First-principles data

lonsdaleite silicon / SCC-DFTB (tight binding) / volume 20 Å³ per atom [experimental value: Si (Fd-3m): volume 20.02 Å³/atom (diffraction)]
GaLa₂O₆Ti [P4/mmm, tetragonal], at 15 GPa / GGA-PBEsol / volume 11 Å³ per atom
AlGa₆P₇ [R3m, rhombohedral] / GGA-PBE / volume 21 Å³ per atom
FH₂In [P4/mmm, tetragonal] / PET-MAD-S 1.6 (machine-learned potential) / volume 15 Å³ per atom
NbCrSi [P-62m] / GGA-PBE / volume 14 Å³ per atom
CoFe [C2/m] / PET-OMat-S (machine-learned potential) / volume 11 Å³ per atom [experimental value: CoFe (Pm-3m): volume 11.66 Å³/atom (diffraction)]
RhCoAl4 [P4/mmm] / GGA-PBEsol / volume 16 Å³ per atom
ordered Ta₀.₅Nb₀.₅C [P3̄m1, trigonal] / DFT-LDA / volume 12 Å³ per atom
Ba₃Mn₂O₁₅Ti₄ [C2/m, monoclinic] / PBE+U / volume 13 Å³ per atom
HgMoNSb [P3m1] / MACE-MPA-0 (machine-learned potential) / volume 27 Å³ per atom
B₄FeNi₃ [Pm, monoclinic] / MACE-MPA-0 (machine-learned potential) / volume 8 Å³ per atom
SeTe₇V₃W [Pm, monoclinic] / r2SCAN+rVV10 / volume 24 Å³ per atom
C₅SiSn₂ [R3m, rhombohedral] / SCAN / volume 12 Å³ per atom
BiCu₂GeP [P4mm, tetragonal] / PET-MAD-S 1.6 (machine-learned potential) / volume 20 Å³ per atom
Ge2SbGaTe5 [P3m1] / DFT-LDA / volume 27 Å³ per atom
w-boron nitride, +2% uniaxial strain along [1-100] / DFT-LDA / volume 6 Å³ per atom [experimental value: unstrained BN (F-43m): volume 5.91 Å³/atom (diffraction)]
ordered GeS₀.₂Te₀.₈ [Cm, monoclinic] / r2SCAN meta-GGA / volume 27 Å³ per atom
K₂O₄ZnZr [F4̄3m, cubic] / SevenNet-0 (machine-learned potential) / volume 23 Å³ per atom
Cd3MgCu2O6 [P31m] / r2SCAN+rVV10 / volume 14 Å³ per atom
FeNi₅O₈ [R3̄m, rhombohedral] / PBE+U / volume 10 Å³ per atom
CoNiPtRu [Pmmm, orthorhombic] / SevenNet-0 (machine-learned potential) / volume 13 Å³ per atom
Co₆Ge₆Ta [P6/mmm, hexagonal] / r2SCAN meta-GGA / volume 13 Å³ per atom
ordered Cd₀.₈Hg₀.₂Te [R3m, rhombohedral], -0.8% biaxial strain in the (0001) plane / revPBE / volume 38 Å³ per atom
C₂CuO₆Sb [R3̄, rhombohedral], at 3 GPa / GGA-PBEsol / volume 11 Å³ per atom